First-principles data

| formula | symmetry | case | expt. | method | remark | result |
|---|---|---|---|---|---|---|
| TiHgK2Se4 | I-42m, No. 121 | - | - | LDA | - | hole effective mass (harmonic mean over directions) 0.924 m0 |
| Ni2In3 | P-3m1 | +0.75% uniaxial strain along [11-20] | unstrained Ni2In3 (P-3m1): volume = 17.65 Å³/atom (diffraction) | SevenNet-0 (machine-learned potential) | - | atomic volume 18.1 Å³ per atom |
| C7H10NO5P | P-1 | - | - | r²SCAN+D3(BJ) | - | softest optical mode frequency at q = 0 (negative if unstable) 50.83 1/cm |
| PbH4 | C2/c, No. 15 | pressure: 1 GPa | - | GW (G0W0 from r²SCAN) | - | calculated band gap 6.27 eV |
| ditungsten carbide | P-31m, No. 162 | - | - | GGA-PBEsol | - | atomic volume 12.3 Å³ per atom |
| C8H6N2S6 | P21/c, No. 14 | pressure: 1.5 GPa | C8H6N2S6 (P21/c) at ambient pressure: volume = 13.60 Å³/atom (150 K, diffraction) | rVV10 | - | atomic volume 12.3 Å³ per atom |
| ordered Ba2Sn0.75Ge0.25P2 | P1, No. 1 | - | - | PET-OMat-S (machine-learned potential) | - | formation energy per atom -0.81 eV atom⁻¹ |
| Fe3WTi2 | P4/mmm, No. 123 | - | - | vdW-DF-cx | - | net magnetic moment μ 0.29 μB/atom |
| triiron boride | Pnma, No. 62 | (010) in-plane biaxial strain of +1% | - | HISS | - | net magnetic moment μ 1.94 μB/atom |
| RhCu7 | Fm-3m | +2% biaxial strain in the (001) plane, other dimensions held | - | GFN1-xTB (tight binding) | - | E(ε) − E(0) 7.090 meV atom⁻¹; average of the two in-plane principal stresses (tension taken as positive) 3.294 GPa |
| InNiY | Pnma, No. 62 | - | - | PET-OMat-S (machine-learned potential) | - | softest optical mode frequency at q = 0 (negative if unstable) 65.52 1/cm |
| scheelite-type YVO4 | I41/a | - | a = 5.032, c = 11.233 Å (powder, synchrotron X-ray diffraction); YVO4 (I41/amd): density = 4.22 g/cm³ (298 K) | HSE | - | unit cell dimension a 5.019 angstrom; c-axis length 11.20 angstrom; ρ_calc 4.799 g cm⁻³; average nearest-neighbor distance 1.819 angstrom; shortest center-to-vertex distance in the Y coordination polyhedron 2.354 angstrom; maximum first-shell bond length around yttrium 2.384 angstrom |
| tetragonal double perovskite AuAgCs2Cl6 | - | under uniaxial strain of +2.4% in the [001] direction, other dimensions fixed | - | GGA-PBEsol | without LO-TO splitting | highest phonon wavenumber at q = 0 (without LO–TO splitting) 325 1/cm |
| NiCoHfSi3 | R3m, No. 160 | (0001) in-plane biaxial strain of +1% | - | r²SCAN | - | atomic volume 14.5 Å³ per atom |
| Hg5Pb3S8 | P3m1, No. 156 | - | - | r²SCAN | - | calculated min. direct gap 0.374 eV |
| Zn4Mg3Te7 | Cm, No. 8 | - | - | r²SCAN | - | formation energy per atom -0.76 eV atom⁻¹ |